| Formula | Symmetry | Case | Method | Volume [Å³ per atom] | experimental value |
|---|---|---|---|---|---|
| RhAl3S6 | R-3 | +1.6% uniaxial strain along [0001] | DFT-r2SCAN | 17.7 | - |
| BaRh2GeAs | I4mm | +1.5% biaxial strain in the (001) plane | DFT-HSE06 | 21.6 | - |
| Hg2Zn3S2Te3 | R3m | +0.5% biaxial strain in the (10-10) plane | DFT-HSE06 | 27.8 | - |
| SrNiSi2 | R3m | - | r2SCAN+rVV10 | 19.1 | - |
| Cu4Al | Cmmm | - | PET-OMat-S (machine-learned potential) | 13.9 | - |
| YAuGe | P63mc | - | DFT-r2SCAN | 20.9 | volume 20.52 Å³/atom (diffraction) |
| Ba2NF | R-3m | +1.6% biaxial strain in the (0001) plane | vdW-DF2 | 25.0 | - |
| YInSe2 | R-3m | - | DFT-PBEsol | 27.2 | - |
| Cr5Cu | P2/m | - | DFT-PBEsol | 11.2 | - |
| K2MgC2O6 | R-3m | - | optB88-vdW | 12.1 | - |
| AlPbO3 | P-31m | - | DFT-r2SCAN | 14.9 | - |
| TaNbAs2O10 | Amm2 | - | r2SCAN+D3(BJ) | 14.6 | - |
| CaAg | Cmcm | - | SevenNet-l3i5 (machine-learned potential) | 27.4 | volume 27.05 Å³/atom (diffraction) |
| Ni2AuIn | P4/mmm | - | r2SCAN-L | 14.7 | - |
| Lu2S3 | Fddd | - | DFT-r2SCAN | 24.0 | - |
| Fe2P2O7 | C2/m | - | DFT-PBEsol | 10.9 | Fe2P2O7 (P21/c): volume 10.37 Å³/atom (296 K, diffraction) |
| SbSO3F | P21/m | - | DFT-HSE06 | 18.0 | - |
| Ca2Ru2GaSi | P4mm | - | OFR2 | 20.2 | - |
| SrPb3S4 | R-3m | - | Hartree-Fock+SOC | 29.6 | - |
| AlN | P42/mnm | at 6 GPa | PET-OMat-S+D3(BJ) (machine-learned potential) | 10.5 | AlN (P63mc) at ambient pressure: volume 10.43 Å³/atom (diffraction) |
| Zr2InN | R-3m | - | r2SCAN+SOC | 17.5 | - |
| WH | P63/mmc | - | LAK | 9.0 | - |
| Na2YScTe4 | P2/m | - | DFT-HSE06 | 30.3 | - |
| CaCdC2N4 | R-3m | 2 + 2 superlattice | DFT-PBEsol | 13.7 | - |
| Hf2WB2 | P4/mbm | - | PET-MAD-S 1.6 (machine-learned potential) | 13.4 | - |
| KAgTl2O2 | Cm | - | DFT-HSE06 | 22.7 | - |
| AuBS2 | I-42d | - | r2SCAN+D3(BJ) | 15.8 | - |
| Zn3MoO6 | R3 | - | DFT-r2SCAN | 10.8 | - |
| Cd3In2GaSb3S3 | Cm | - | optPBE-vdW | 30.6 | - |
| L12 Pt3Sn | - | +1% biaxial strain in the (001) plane | MS0 | 15.9 | unstrained Pt3Sn (Pm-3m): volume 16.00 Å³/atom (diffraction) |
| In3P2N | P3m1 | - | PET-OMAD-S (machine-learned potential) | 21.9 | - |
| Li2MgZnN2 | R3m | - | DFT-PBEsol | 9.9 | - |